With GFN1-xTB (tight binding), we obtain for Ge1 Si2 (space group Imm2, #44) (under 2 GPa pressure) a cell volume per atom of 22 Å³ per atom. Calculations on PbHfO3 (space group P4mm) with optB88-vdW yield a cell volume per atom of 14 Å³ per atom. In experiments on PbHfO3 (Pbam), the volume is 14.12 Å³/atom (diffraction). With revPBE, we obtain for ordered Sn0.25Si0.75 (space group P-4m2, #115) (uniaxial [110] strain of +2.25%, laterally clamped) a calculated E_gap of 0.3 eV. Calculations on ordered Zr0.5Ti0.5O2 (space group R-3m, #166) with DFT (PBEsol) yield a cell length a of 3.508 Å, a lattice parameter c of 16.80 Å, a theoretical density of 5.649 g cm⁻³ and an average nearest-neighbor distance ⟨dNN⟩ of 2.088 Å. In the lab, Zr0.5Ti0.5O2 (orthorhombic, Pbcn) shows a density of 5.15 g/cm³ (theoretical density from unit cell). With DFT (PBE), we obtain for S2 Ti1 (space group Pca21, #29) a cell volume per atom of 18 Å³ per atom. In the lab, S2 Ti1 (C2/m) shows a volume of 39.12 Å³/atom (diffraction). Calculations on a free-standing 2D crystal of ordered In0.5Ga0.5S0.25Se0.75 with PW91 (remark: doubtful) yield an EA of 4.5 eV. Calculations on C1 Hf1 N1 Ta1 (space group Pmm2, #25) with DFT (PBEsol) yield a DOS within ~0.4 eV of EF of 0.616 states/eV per atom and a total energy minus that of the P3m1 configuration in which 25% of pairs are unlike of 6.580 meV atom⁻¹. With DFT (PBE), we obtain for Hf1 Nb1 O6 Pb2 (space group P4/mmm, #123) an average nearest-neighbor distance ⟨dNN⟩ of 2.219 Å and a cell length a of 4.125 Å. With DFT-LDA, we obtain for Sn4C3Ge (space group R3m) a DOS within ~0.2 eV of EF of 0.152 states/eV per atom. With r2SCAN meta-GGA, we obtain for ordered Sc0.75In0.25N (space group C2/m, #12) (38% unlike-species pairs, C2/m ordering) a total energy minus that of the C2/m configuration in which 46% of pairs are unlike of -1.397 meV atom⁻¹. With PBE0+D3(BJ)-ATM, we obtain for ordered Sc0.5In0.5N (space group Fd-3m, #227) (remark: doubtful: it includes the strain energy of another functional's geometry) a relative energy vs. R-3m ordering of 3.004 meV atom⁻¹. With DFT (PBEsol), we obtain for Fe1 Mn5 Sn2 (space group Amm2, #38) (under 15 GPa pressure) a cell length a of 4.136 Å, a unit cell dimension b of 5.232 Å, a lattice parameter c of 9.058 Å, a theoretical density of 9.623 g cm⁻³, an average nearest-neighbor distance ⟨dNN⟩ of 2.449 Å and a shortest center-to-vertex distance in the Sn coordination polyhedron of 2.615 Å. Calculations on Al1 As2 Ga2 Sb1 (space group P3m1, #156) with r2SCAN meta-GGA (remark: without LO-TO splitting) yield an ω_max(Γ) of 335 1/cm. Calculations on Ga3Al2As3Sb2 (space group I-4m2) with CHGNet 0.3.0+D3(BJ) (machine-learned potential) yield a cell volume per atom of 25 Å³ per atom. With DFT (PBEsol), we obtain for RbMnH3 (space group Pm-3m) a Voigt–Reuss–Hill shear modulus of 33.42 GPa, an E_VRH of 80.34 GPa, a largest local magnetic moment (spin contribution) of 4.087 Bohr magnetons, a Hill-averaged Poisson ratio of 0.202, a longitudinal acoustic velocity (polycrystalline average) of 4.873 km s⁻¹ and a polycrystalline transverse sound velocity of 2.978 km s⁻¹. With r2SCAN meta-GGA, we obtain for Co4 Ni1 Si10 (space group Immm, #71) (+1.6% (001) biaxial strain, out-of-plane dimension fixed) an average nearest-neighbor distance ⟨dNN⟩ of 2.310 Å, a shortest center-to-vertex distance in the Co coordination polyhedron of 2.300 Å and a d_max from Co to its first coordination shell of 2.336 Å. Calculations on As1 Cu1 F3 Li4 (space group P6/mmm, #191) (uniaxial strain ∥ [0001]: +2.25%) with PET-OMat-S (machine-learned potential) yield a cell volume per atom of 13 Å³ per atom. Calculations on BaCaTi2O6 (space group P4mm) (on the lattice of BaSrTi2O6) with WC yield a calculated E_gap of 1.7 eV. With r2SCAN+D3(BJ), we obtain for 4H-SiC (initial space group P63mc, form 2) a calculated direct band gap of 3.796 eV. Measurements on SiC (cubic, F-43m) find a smallest direct gap of 6.0 eV (300 K). Calculations on ordered Ba0.5Sr0.5ZrO3 (space group Amm2, #38) (uniaxial strain ∥ [010]: -1.5%) with DFT (PBEsol) yield a cell volume per atom of 14 Å³ per atom. Calculations on AgCrZrS4 (space group P2/m) (on the lattice of AgCrZrSe4) with DFT (PBE) yield a calculated E_gap of 0.7 eV. With DFT (PBE), we obtain for a free-standing 2D crystal of Nb1 Se2 a DOS within ~0.2 eV of EF of 0.901 states/eV per atom. With GW (G₀W₀@PBE), we obtain for ordered Sn0.25Si0.75O2 (space group P2/m, #10) a calculated E_gap of 5.4 eV. With MACE-MPA-0 (machine-learned potential), we obtain for As1 I1 Mg2 (space group R3m, #160) a lowest ω_opt(Γ) (< 0 if imaginary) of 50.79 1/cm. Calculations on a free-standing 2D crystal of Pt1 S2 Se2 V1 with r2SCAN+rVV10 yield a magnetic moment of 0.2 μB/atom. Calculations on InGa3N4 (space group P3m1) (-3% uniaxial strain along [0001], other dimensions held) with mBJ yield an electron effective mass of 0.23 m_0. Calculations on Ge5 Si7 (space group P3m1, #156) (uniaxial strain ∥ [1-100]: +1%) with DFT (PBEsol) yield a cell length a of 3.925 Å, a lattice parameter c of 19.30 Å, a theoretical density of 3.631 g cm⁻³, an average nearest-neighbor distance ⟨dNN⟩ of 2.390 Å, a shortest center-to-vertex distance in the Si coordination polyhedron of 2.368 Å and a d_max from Si to its first coordination shell of 2.418 Å. With MACE-MPA-0+D3(BJ) (machine-learned potential), we obtain for In7GaTe4Se4 (space group Pm) (+2% uniaxial strain along [100]) a strain energy Es of 1.771 meV atom⁻¹ and a uniaxial stress (tension positive) of 0.890 GPa. With HSE03, we obtain for ordered Sn0.125Ge0.875 (space group P3m1, #156) (+3% (0001) biaxial strain, out-of-plane dimension fixed) (remark: doubtful: the step to a band edge, which was taken from another method's bands, may not hold here) a calculated E_gap of 0.0 eV. Measurements on Sn0.125Ge0.875 (alloy, Fd-3m) find a band gap of 0.46 eV (film, 295 K, photoluminescence peak). With HSE06 hybrid DFT, we obtain for Hg1 I4 Pb1 (space group R-3m, #166) a calculated direct band gap of 2.339 eV. With SevenNet-l3i5 (machine-learned potential), we obtain for Ge1 Ti1 (space group F-43m, #216) (remark: doubtful: the cell is unstable against strain in DFT) an elastic constant C11 of 38.59 GPa, an elastic constant C12 of 35.57 GPa and an elastic constant C44 of -1.07 GPa. With MACE-MPA-0 (machine-learned potential), we obtain for Nb1 O6 Pb2 Zr1 (space group P4/mmm, #123) (uniaxial strain ∥ [001]: -0.75%) a strain energy Es of 0.550 meV atom⁻¹ and a uniaxial stress (tension positive) of -1.647 GPa.